α-quartz GeO2 (space group P3121), W substituting for Ge, 1 in 9 by HSE06 → calculated largest gap near E_F 3.817 eV, calculated E_LUMO − E_HOMO 1.259 eV, total spin magnetic moment of the cell 2 μB, largest single-site spin moment (m_max) 0.935 μB; vs experiment: undoped GeO2 (hexagonal, quartz type, P3121): band gap = 6.6 eV
Cs4HBr3 (space group Cmmm), tellurium on the bromine site (site 1 of 2), 8.33% Te-doped by DD-RSH-CAM (remark: doubtful) → calculated largest gap near E_F 3.148 eV
SnPdSe4, two-dimensional crystal by r2SCAN → calculated largest gap near E_F 0.718 eV, calculated E_LUMO − E_HOMO 0.718 eV
orthorhombic BaSi2, silver on the silicon site (site 2 of 3), on 1 of 16 sublattice sites by HSE06 → calculated largest gap near E_F 0.205 eV, calculated E_LUMO − E_HOMO 0.000 eV, total spin magnetic moment of the cell 1 μB, largest single-site spin moment (m_max) 0.099 μB; vs experiment: undoped BaSi2 (Pnma): band gap = 1.24 eV (diffuse reflectance)
MoO3 (space group Pnna) by r2SCAN → calculated largest gap near E_F 1.907 eV, calculated E_LUMO − E_HOMO 1.907 eV; vs experiment: MoO3 (Pnma): optical gap = 3.05 eV
ordered Ga0.25Al0.75As0.5Sb0.5 (space group R3m), tin on the arsenic site (next to 4 Al), on 1 of 8 sublattice sites by HSE06 → calculated largest gap near E_F 0.301 eV, calculated E_LUMO − E_HOMO 0.000 eV
Ni2CaP2O8 (space group R-3) by LDA → calculated largest gap near E_F 1.300 eV, calculated E_LUMO − E_HOMO 1.300 eV
ThBaCs2S4 (space group P2/m) by LDA → calculated largest gap near E_F 2.002 eV, calculated E_LUMO − E_HOMO 2.002 eV